Within r2SCAN meta-GGA, FeGe2ScTa (C2/m, No. 12) (with the lattice vectors of ScZrFeGe2) is found to have a computed band-gap energy of 0.0 eV.

Within HSE06 hybrid DFT, CaMn2NbO6 (P1) is found to have a bulk modulus of 140 GPa.

GeBr2 (germanium dibromide) (P63mc, No. 186) was studied in HSE06 hybrid DFT, where its computed lowest direct band-gap energy E_dir equals 2.942 eV and its directionally averaged hole effective mass (harmonic mean) equals 1.599 m_e.

In the lab, CO2 (Pa-3) shows a volume of 14.82 Å³/atom (150 K, diffraction). Within BEEF-vdW, CO2 (Pbcn) is found to have a V/N of 16 A^3/atom.